Computed values

| Compound | Space group | Case | Method | Remark | Volume per atom [Å^3/atom] | measured |
|---|---|---|---|---|---|---|
| C12H14N4O2 | P21/c | - | rVV10 | - | 9 | volume = 9.33 Å³/atom (288 K, diffraction) |
| Ag4 Ge1 S6 Si1 | P1, #1 | - | MACE-MPA-0 (machine-learned potential) | - | 22 | - |
| americium disulfide (AmS2) | P21/m, #11 | - | PBEsol | not the ground state | 19 | - |
| O1 Ta6 | C2/m, #12 | at 9 GPa | r2SCAN | - | 16 | - |
| Ge2 Nb1 Ni3 | P63/mmc, #194 | - | PBEsol | - | 13 | - |
| ZrGeO4 | I41/a | -0.5% biaxial strain in the (001) plane | r2SCAN | - | 10 | unstrained ZrGeO4 (I41/a): volume = 10.41 Å³/atom (diffraction) |
| RbCrS2O8 | P-3 | - | r2SCAN | - | 14 | - |
| cubic barium lead oxide | Pm-3m, #221 | - | PBEsol | - | 16 | BaPbO3 (C2/m): volume = 15.47 Å³/atom (diffraction) |